Computed values

At the DFT-r2SCAN level, ZrOsGe (P-62m, No. 189) shows a density ρ of 11.80 g cm⁻³, a cohesive energy (E_coh) of 6.58 eV atom⁻¹ and a Fermi-level density of states of 0.444 per eV per atom. According to r2SCAN (on a learned potential's structures, which DFT didn't relax again where its forces were small, with any size correction from that potential's own relaxations), tetragonal YOCl (ion: Cu, by: interstitial, directions: 1) has an Em(Cu_i) of 0.74 eV. According to r2SCAN+rVV10, the (100) surface plane of VS (Pmmn, No. 59) has a specific surface energy of 1.48 J m⁻². According to DFT-r2SCAN, BaLa₃Ru₂ (P6/mmm, No. 191) has a net spin moment of 0.00 μB/atom. According to DFT-r2SCAN, NdMgNiSb₂ (Pmm2, No. 25) has a density ρ of 6.37 g cm⁻³, an energy above the convex hull of competing phases of 128 meV per atom and a Fermi-level density of states of 0.36 per eV per atom. At the DFT-r2SCAN level, RbLaO₂ (P6₃/mmc, No. 194) shows a volume of 19.7 Å³ per atom. Experiment gives RbLaO2 (R-3m) a volume of 19.82 Å³/atom (diffraction). At the VASP (PBEsol) level, GaP:Mg ([Mg] = 2×10¹⁶ cm⁻³, ε = +0.43%) shows a dopant ionization energy of 44.5 meV and a r.m.s. radius of 2.55 nm. According to a learned potential (on structures that it relaxed and DFT didn't), Ca₅Sb₃F (P6₃/mcm, No. 193) (ion: Ca, by: vacancy, directions: 1) has a Ca vacancy migration barrier from a machine-learned potential of 0.75 eV. At the DFT-r2SCAN level, Tl₂SnO₃ (Cmcm, No. 63) shows a net spin moment of 0.00 μB/atom. According to r2SCAN+rVV10, LaAuSn (P6₃mc, No. 186) has a heat of formation of -0.96 eV atom⁻¹. According to DFT-r2SCAN, Cs₂W₂O₇ (C2/c, No. 15) has a volume of 22.2 Å³ per atom. At the r2SCAN+rVV10 level, the (201) surface of TlPb2Cl4F3 (C2/m) (remark: perhaps lowered by a distortion) shows a specific surface energy of 0.15 J m⁻².